Calculated properties

Experimentally, LaNbO4 (C2/c) has an optical gap of 4.35 eV (from a fit that allows for excitons, at an unstated temperature, by diffuse reflectance, on a powder). According to GW (G0W0 from PBE), lanthanum orthoniobate in #115 has a calculated band gap of 2.3 eV.